DFT results

| Formula | Symmetry | Method | Tc (isotropic Migdal–Eliashberg) [K] | experimental value |
|---|---|---|---|---|
| Al3Pa | Pm-3m, No. 221 | isotropic Eliashberg theory in PBEsol | 0.0 | - |
| rock-salt ThN | Fm-3m, No. 225 | isotropic Eliashberg theory in PBEsol | 1.1 | superconducting temperature = 3.2 K |
| TaInS2 | P-6m2, No. 187 | isotropic Eliashberg theory in PBEsol | 0.4 | - |
| LiBaSrPt3 | R3m | isotropic Eliashberg theory in PBEsol | 0.3 | - |
| ThCr2Si2-type Rh2BaAs2 | I4/mmm, No. 139 | isotropic Eliashberg theory in PBEsol | 0.7 | - |
| Ti3N | P6322, No. 182 | isotropic Eliashberg theory in PBEsol | 0.0 | - |
| Ba2N | R-3m | isotropic Eliashberg theory in PBEsol | 1.6 | - |
| LiRhGa2 | Fm-3m | isotropic Eliashberg theory in PBEsol | 3.5 | superconducting temperature = 2.4 K (by heat capacity and magnetic susceptibility, on a polycrystal) |
| Zn2RbSb2 | I4/mmm, No. 139 | isotropic Eliashberg theory in PBEsol | 0.0 | - |
| CdAgAc2 | Fm-3m, No. 225 | isotropic Eliashberg theory in PBEsol | 1.8 | - |